First-principles data

At the DFT (PBEsol) level, tetragonal SiW in P4/nmm (remark: without LO-TO splitting) shows a highest Γ-point phonon frequency of 385 cm⁻¹.

According to DFT (PBEsol), trigonal InGa₂Al₃Sb₆ in P3m1 ((112̄0)-plane biaxial strain: -2%) has a strain-induced change in total energy of 7.754 meV/atom and an average in-plane normal stress (+ tensile, − compressive) of -2.101 GPa.

According to hybrid DFT (HSE06), monoclinic Ag₂ZnSiSSe₃ in Cm has an average volume per atom of 24 Å^3/atom.

At the r2SCAN+rVV10 level, cubic CoPt₃ in Pm3̄m ((001)-plane biaxial strain: +3%) (remark: doubtful: the run may have ended in a false, metastable or unconverged electronic or spin state) shows a net magnetization of 0.9 μB/atom. Measurements on unstrained Co0.25Pt0.75 (Pm-3m) find a saturation moment per atom of 0.7 μB.

According to PBEsol on HSE06 bands+SOC, LiNbOsPb in F-43m has an electron mobility (directional average, 300 K) of 123.4 cm2/V·s and a one-third of the trace of the hole mobility tensor at 300 K of 123.7 cm2/V·s.

According to DFT (PBEsol), rhombohedral CaZrF₆ in R3̄ has a calculated band gap Eg of 7.0 eV.

At the EAM (force field) level, CuAl2-type Zr₂Ni ([110] axis strained uniaxially by +0.75%) shows a min. optical phonon freq. at Γ (imag. as negative) of 95.45 cm⁻¹.

At the PET-OMat-S (machine-learned potential) level, Y2Sc2Se3S in Pm (remark: without LO-TO splitting) shows a highest Γ-point phonon frequency of 321 cm⁻¹.

At the PET-OMat-S (machine-learned potential) level, beta-Si₃N₄ ([0001] axis strained uniaxially by -2%) shows a lattice thermal conductivity (κxx + κyy + κzz)/3 at 300 K of 155.8 W/mK, a κph(300 K) perpendicular to the c axis of 107.1 W/mK, a lattice thermal conductivity in the c direction at 300 K of 253.3 W/mK and an isotopically pure lattice thermal conductivity κ_pure at 300 K, averaged over x, y and z of 162.8 W/mK. In experiments on unstrained Si3N4 (P63/m), the thermal conductivity is 20 W/(m K) (ceramic, 298 K, hot-pressed 1900 °C, 4 wt% Y2O3 additive) and the thermal conductivity is 69 W/(m K) (in the basal plane, 300 K). In experiments on unstrained Si3N4 (β, P63/m), the thermal conductivity is 180 W/(m K) (along c, from thermal diffusivity).

According to hybrid DFT (HSE06), rhombohedral KNbO₃ in R3̄ has a calculated band gap Eg of 5.5 eV.

At the DFT (PBEsol) level, cubic ScHfMo₄ in F4̄3m (under 10 GPa) shows a min. optical phonon freq. at Γ (imag. as negative) of 149.8 cm⁻¹.

According to PET-OMat-S (machine-learned potential), cubic HfAuAgZn in F4̄3m has a min. optical phonon freq. at Γ (imag. as negative) of 94.56 cm⁻¹.